r2SCAN+rVV10 gives a neutral B-on-As antisite (site 1 of 2) in B3N2As (P3m1) (48-atom cell, from the pure elements) a formation energy of -3.09 eV.

r²SCAN predicts that As substituting for N (site 6 of 7) in Hf2Ti2Cr3N7 (R3m) (14.3% As) (remark: doubtful) has a density of states within about 0.4 eV of the Fermi level of 0.326 states/eV per atom, a spin polarisation near the Fermi level of -30.95 %, a net spin moment of the cell of 6.076 μB and a largest spin moment on one atom of 2.574 μB.

r²SCAN gives a neutral Al-on-Co antisite in ScCo4Al8 (I4/mmm) (26-atom cell, from the pure elements) a formation energy of 0.71 eV.

PBEsol gives Al_Hf[0] in Hf2AlN MAX phase (32 atoms per supercell, pure elements as reference) a formation energy of 2.20 eV.

HSE06 gives Ag2GaBO4(100) surface (I-4, No. 82) (d_slab = 9.7 Å) a calculated band gap of 2.24 eV.

LDA predicts that K3BiO4(010) surface (P-1, No. 2) (d_slab = 12.3 Å) has an ionization energy of 5.13 eV.

Measurements on undoped Se (hexagonal, P3121) find a band gap of 1.77 eV. LDA gives Mo_Se in t-selenium (1.85% Mo doping) a calculated widest gap near the Fermi level of 0.218 eV and a calculated gap between filled and empty levels of 0.218 eV.

r²SCAN predicts that He_i[0] in La2MoO6 (P2_1/c, No. 14) (36 atoms per supercell, pure elements as reference) has a formation energy of 0.30 eV.

PBEsol gives a (100) film of Ir2CoNi (about 7 Å thick, with Fe for the outermost Co) a largest spin moment on one atom of 2.924 μB.

MACE-MPA-0 (machine-learned potential) predicts that Ba2CuAg3O4 (C2/m) has a highest zone-centre vibration of the computed cell of 559.3 cm⁻¹ and an energy of mixing from BaCu2O2 and BaAg2O2 in the I41/amd structure of -2.637 meV/atom.

Experiment gives CuSbS2 (Pnma) a band gap of 1.5 eV (direct, p-type). HSE06 predicts that copper antimony disulfide(110) surface (C2/c, No. 15) (d_slab = 14.7 Å) has a calculated band gap of 0.80 eV.

SOGGA gives Bi substituting for As in Sc4AsSb3 (Cmmm) (1 in 4) (remark: doubtful: it includes the strain energy of another functional's geometry) a substitution energy of 1.22 eV.

r²SCAN gives NiV2S4(001) surface (C2/m, No. 12) (d_slab = 15.6 Å) a surface energy of 1.64 J/m2.

r²SCAN gives Cs substituting for Fr (next to 3 Cl and 3 H) in Fr3HCl2 (P-3m1) (1 in 12) a lattice constant a of 4.901 Å, a lattice constant c of 12.12 Å, a mean distance from the doped site to its 6 nearest neighbours of 3.411 Å and a change in volume per atom of -0.386 %.

r²SCAN predicts that Te_Zn in zinc silicate (I-42d, No. 122) (site fraction 1/8) has a substitution energy of 5.14 eV.

In experiments on undoped Si (crystalline, Fd-3m), the band gap is 1.1 eV. LC-ωPBE predicts that Re substituting for Si in diamond cubic Si (Fd-3m) (1 in 32) has a calculated widest gap near the Fermi level of 0.949 eV, a calculated gap between filled and empty levels of 0.000 eV, a net spin moment of the cell of 1 μB and a largest spin moment on one atom of 1.040 μB.

HSE06 predicts that YNi2Ga(11-20) surface (R-3m, No. 166) (d_slab = 12.3 Å) has a density of states within about 0.2 eV of the Fermi level of 0.537 states/eV per atom.

vdW-DF2 gives SrAu2SnS4(100) surface (I222, No. 23) (d_slab = 9.7 Å) (remark: doubtful: it includes the strain energy of another functional's geometry) a surface energy of 0.56 J/m2.

PBEsol predicts that Ba2Mg6In(100) surface (C2/m, No. 12) (d_slab = 21.2 Å) has a calculated band gap of 0.00 eV.

OFR2 predicts that a neutral P vacancy in Al2PAs (C2/m) (32-atom cell) has a density of states within about 0.4 eV of the Fermi level of 0.146 states/eV per atom.

r²SCAN predicts that the (100) surface of Ag2Ga2SSe3 (C2) (16.3 Å film) has a calculated smallest direct gap of 1.564 eV.

Experiment gives bulk IrIn3 (P42/mnm) a band gap of 0 eV (metallic, no gap). PBEsol gives IrIn3(100) surface (Pnma, No. 62) (d_slab = 7.5 Å) a calculated band gap of 0.00 eV.

r²SCAN predicts that a 2D slab of rhombohedral chromium(III) chloride (layer number N = 1) (remark: doubtful) has a mean electron effective mass of 3.28 m_e.

LDA predicts that Cd substituting for In (site 1 of 2) in In4BSb5 (Cm) (1 in 12) has a density of states within about 0.4 eV of the Fermi level of 0.201 states/eV per atom.